DFT results

When hcp In is calculated with r2SCAN, the volume is 26.5 Å³/atom. Measurements on In (I4/mmm) find a volume of 26.14 Å³/atom (diffraction). We ran LDA on AuPd$_{2}$Sn (#119) and found that its volume is 16.1 Å³/atom. We ran vdW-DF-cx on PtS$_{2}$Cl$_{2}$ (#12) (+0.8% strain applied along the [010] axis) (remark: without LO-TO splitting) and found that its highest zone-center phonon frequency is 437 cm-1. When NaHClBr (#8) is calculated with AM05, the volume is 27.1 Å³/atom. We ran r2SCAN on YZrTi$_{2}$P$_{2}$ (#107) and found that its theoretical band gap is 0.00 eV. When HfZrRu2Sb2 (P-4m2) (+2.4% uniaxial strain along [110]) is calculated with rVV10, the theoretical band gap is 0.00 eV. When ordered Mg$_{0.5}$Cd$_{0.25}$Zn$_{0.25}$O (#160) (+3% strain applied along the [0001] axis) is calculated with DD-r2SCANH, the theoretical band gap is 3.68 eV. When Y$_{2}$CdCu$_{3}$ (#99) is calculated with HSE03+SOC, the density of states within about 0.2 eV of the Fermi level is 0.270 states/eV per atom.